Compound & Symmetry & Case & Method & Result & experimental value \\
\hline
tetragonal NSi$_{2}$ThV$_{2}$ & P4/mmm & - & r2SCAN & shear modulus G 117 GPa; Young modulus 281 GPa & - \\
Hf2Ni3Si5 & Ibam & - & r2SCAN & net magnetization 0.00 μB/atom & - \\
cubic intermetallic Ag$_{4}$Au$_{9}$ & Fm-3m & - & r2SCAN & mass density 15.76 g/cm^3; ΔE vs. competing phases 27 meV atom⁻¹; E$_{coh}$ 3.26 eV per atom; total DOS at the Fermi energy 0.27 per eV per atom & - \\
hexagonal Er$_{2}$RhSi$_{3}$ (erbium rhodium silicide) & P6$_{3}$/mmc & - & r2SCAN+rVV10 & volume 18.3 Å³/atom & volume 18.42 Å³/atom (diffraction) \\
cubic Y$_{5}$Al$_{3}$Se$_{12}$ (yttrium aluminum selenide) & Ia-3d & neutral Se-site vacancy (VSe) & r2SCAN+rVV10 & total magnetic moment difference (cell with one vacancy minus perfect cell) 0.00 μB & - \\
L12 AgAu$_{3}$ & Pm-3m & - & r2SCAN & net magnetization 0.00 μB/atom & - \\
orthorhombic intermetallic Ca$_{3}$Ag$_{2}$Ga$_{9}$ & Immm & - & r2SCAN & formation energy from the elements -0.43 eV per atom & - \\
orthorhombic LaPbGe (lanthanum lead germanide) & Cmcm & - & r2SCAN & mass density 8.10 g/cm^3; ΔE vs. competing phases 49 meV atom⁻¹; E$_{coh}$ 4.23 eV per atom; total DOS at the Fermi energy 0.40 per eV per atom & - \\
trigonal AlAsO$_{6}$Ti & P321 & - & HSE06 & net magnetization 0.00 μB/atom & - \\
monoclinic Al$_{2}$Cu$_{2}$SeTe$_{3}$ (110) & C2 & - & r2SCAN+rVV10 & γ$_{surf}$ 0.55 J/m^2 & - \\
tetragonal NaIr$_{2}$Si$_{2}$ (sodium iridium silicide) & P4/nmm & - & r2SCAN & net magnetization 0.00 μB/atom & - \\
orthorhombic Ga$_{2}$Ti$_{2}$Sn$_{2}$O$_{9}$ (gallium titanium tin oxide) & Pbam & - & the study of doping limits (r2SCAN, against HSE06's band edges) & p-type doping limit relative to the valence band maximum 1.25 eV; n-type doping limit below the conduction band minimum 0.77 eV; minimum of the electron and hole doping limits 0.77 eV & - \\